Computed values

With HSE06, we obtain for MgCdS2 (R3m) a theoretical band gap of 2.92 eV. Calculations on In₂GaP₃ (I4̄m2, #119) (under biaxial strain of -2% in the (110) plane) with GGA-PBEsol yield a theoretical band gap of 0.78 eV. Calculations on Zr₂NbN₃ (Cmmm, #65) with GGA-PBEsol yield a theoretical band gap of 0.00 eV. Calculations on GeSnO2 (P4mm) with LDA yield a theoretical band gap of 0.37 eV. With GW (G₀W₀@LDA), we obtain for rock-salt potassium fluoride a theoretical band gap of 10.18 eV. Experimentally, it has an optical gap of 9.8 eV (lowest absorption peak). With GGA-PBEsol, we obtain for LiTi₃S₆ (P3̄m1, #164) a theoretical band gap of 0.00 eV. Calculations on PtPdSn₂ (P3̄m1, #164) with optB86b-vdW yield a theoretical band gap of 0.00 eV. Calculations on TaNbO₅ (Pm, #6) (at 6 gigapascals) with r²SCAN yield a theoretical band gap of 2.45 eV.